DFT results

We ran DFT-LDA on the (0001) surface of β-Ge3N4 (P63/m) (7.8 Å film) (remark: doubtful: it includes the strain energy of another functional's geometry) and found that its surface energy is 2.33 J/m².

When the Al3 As2 P1 (11-20) surface (P3m1) (9.9 Å thick film) is calculated with rev-vdW-DF2, the ionization potential is 5.59 eV.

We ran r2SCAN meta-GGA on P substituting for Se (site 1 of 3) in Cd4ZnSe5 (I-4m2) (20% P) and found that its lattice constant a is 4.162 Å, its lattice constant c is 30.96 Å, its mean distance from the doped site to its 4 nearest neighbours is 2.550 Å and its change in volume per atom is -2.798 %.

When a 2D sheet of In6 S2 Se3 Te1 is calculated with r2SCAN+D3(BJ) (remark: doubtful), the ionization potential is 6.38 eV.

When a (11-20)-oriented surface of Pd-Ni-Bi compound PdNiBi₂ (P-3m1) (8.5 Å thick film) is calculated with DFT (PBE), the density of states within about 0.2 eV of the Fermi level is 0.629 states/eV per atom.

When a (100)-oriented surface of palladium platinum cobalt oxide (Pd₂PtCo₃O₆) (C2/m) (19.0 Å thick film) is calculated with DFT-LDA, the mean distance to the nearest neighbour is 1.860 Å, the distance between the film's outermost nuclei is 18.52 Å and the shortest distance between two atoms is 1.666 Å.

When a (110)-oriented surface of Fe-Cu-Ni compound Fe₂CuNi (P4/mmm) (3.6 Å thick film) is calculated with DFT (PBE), the work function is 4.49 eV.

Experiment gives AlGa2N3 (alloy, P63mc) a band gap of 4.09 eV (film, photoluminescence peak). We ran PBE0@PBE on a neutral N vacancy (next to 1 Al and 3 Ga) in AlGa2N3 (Imm2) (30-atom cell) and found that its calculated widest gap near the Fermi level is 2.273 eV, its calculated gap between filled and empty levels is 1.454 eV, its net spin moment of the cell is 1 μB and its largest spin moment on one atom is 0.122 μB.

When the Pb5 S4 Se1 (100) surface (C2/m) (12.3 Å thick film) is calculated with DFT (PBE), the calculated smallest direct gap is 1.004 eV.

When a Br substitutional on Te in NiAs-type CrTe (Br doping level: 16.7%) is calculated with BLYP, the density of states within about 0.4 eV of the Fermi level is 0.451 states/eV per atom, the spin polarisation near the Fermi level is 95.69 %, the net spin moment of the cell is 25 μB and the largest spin moment on one atom is 4.230 μB.

When a 2D sheet of Bi1 Sb2 Sc1 Se3 Te3 is calculated with DFT (PBE) (remark: doubtful), the ionization potential is 5.59 eV.

When a Ge substitutional on Si (next to 6 Ni, 1 Pt and 6 Si) in platinum nickel silicide (PtNi₃Si₄) (R3) (Ge doping level: 6.25%) is calculated with r2SCAN meta-GGA, the density of states within about 0.4 eV of the Fermi level is 0.345 states/eV per atom.